Crystal & Symmetry & Case & measured & Functional & Remark & Result \\
\hline
monoclinic SrW2O6 & C2/m & biaxial ε_∥ = -1.5%, (001) plane & - & HISS+SOC & - & calculated smallest valence-to-conduction band gap at the same k-point 3.110 eV; E(ε) − E(0) 6.536 meV atom⁻¹; ⟨σ_∥⟩ (tension positive) -5.126 GPa \\
cubic RbPN2 & Fd-3m & - & - & HSE06 hybrid DFT & - & calculated band gap 4.34 eV \\
hexagonal TaInS2 & P-6m2 & under uniaxial strain of -1.2% in the [0001] direction & - & HSEsol & - & calculated band gap 0.00 eV \\
orthorhombic Sn2GeSi & Fmm2 & - & - & r²SCAN+D3(BJ) & - & mean density of states in a window of roughly ±0.2 eV centred on E_F 0.069 states/eV per atom \\
trigonal Pb6STe5 & P-3m1 & - & - & r2SCAN meta-GGA & - & hole conductivity effective mass (directional harmonic mean) 0.141 m_0 \\
K2CdSnBi2 & P3m1 & - & - & r2SCAN meta-GGA & - & lowest zone-centre optic mode frequency (negative when imaginary) 17.87 1/cm \\
cubic Ba2AlBiO6 & Fm-3m & - & - & revM06 & - & calculated smallest valence-to-conduction band gap at the same k-point 3.300 eV \\
rhombohedral Ca2LaTaSe6 & R-3 & - & - & GAM & - & formation enthalpy -1.04 eV atom⁻¹ \\
cubic CaIn2O4 & Fd-3m & - & CaIn2O4 (orthorhombic, Pnma): band gap = 3.88 eV (powder, diffuse reflectance) & M05 & - & calculated band gap 4.57 eV \\
trigonal SrV2PdS8 & P-3 & - & - & PET-MAD-S 1.6 (machine-learned potential) & - & lowest zone-centre optic mode frequency (negative when imaginary) 42.95 1/cm \\
rhombohedral Ba3La4Se9 & R3 & - & - & LC-ωPBE & - & calculated band gap 7.68 eV \\
orthorhombic SrCaZnAs2 & Cmc21 & - & - & r2SCAN meta-GGA & - & lowest zone-centre optic mode frequency (negative when imaginary) 78.44 1/cm \\
rhombohedral PbGe2Si5 & R3m & - & - & GFN1-xTB (tight binding) & - & mean density of states in a window of roughly ±0.2 eV centred on E_F 0.221 states/eV per atom \\
Sc2PSe & P4/mmm & on the lattice of Sc2AsSe & - & TPSS & - & calculated band gap 0.00 eV \\
cubic CTe2 & Pa-3 & under 1.5 GPa & - & rVV10 & - & lowest zone-centre optic mode frequency (negative when imaginary) 22.70 1/cm \\
orthorhombic ZnHgS2 & Pmn21 & biaxial ε_∥ = -0.75%, (001) plane & - & r2SCAN meta-GGA & - & average volume per atom 23.5 Å^3/atom \\
trigonal SnGeSiO6 & P312 & biaxial ε_∥ = -3%, (0001) plane & - & rigid-ion Morse (force field) & - & average volume per atom 9.5 Å^3/atom \\
cubic Hf3Sn & Pm-3n & - & - & rev-vdW-DF2 & without LO-TO splitting & highest Γ-point phonon frequency 205 1/cm \\
rhombohedral CsRbSn2O3 & R-3m & biaxial ε_∥ = -2.4%, (10-10) plane & - & HISS & - & lowest zone-centre optic mode frequency (negative when imaginary) 53.18 1/cm \\
trigonal Pb3GeSn2 & P3m1 & - & - & WC & - & mean density of states in a window of roughly ±0.2 eV centred on E_F 0.211 states/eV per atom \\
rhombohedral CaCd3ZnTe5 & R3m & - & - & r2SCAN meta-GGA & without LO-TO splitting & highest Γ-point phonon frequency 226 1/cm \\
K2GeBr4 & C2/m & - & - & HSE06 hybrid DFT & without LO-TO splitting & highest Γ-point phonon frequency 150 1/cm \\
rhombohedral MgPbF6 & R-3 & - & - & G0W0+BSE & - & electron–hole binding energy of the lowest direct excitonic state 2.624 eV; first bright exciton energy E_X 5.143 eV; 589 nm refractive index with excitonic contributions included 1.490 \\
TiSi2-type TiGe2 & - & biaxial ε_∥ = -1%, (001) plane & unstrained TiGe2 (Fddd): volume = 15.97 Å³/atom (diffraction) & PET-MAD-S 1.6 (machine-learned potential) & - & average volume per atom 15.7 Å^3/atom \\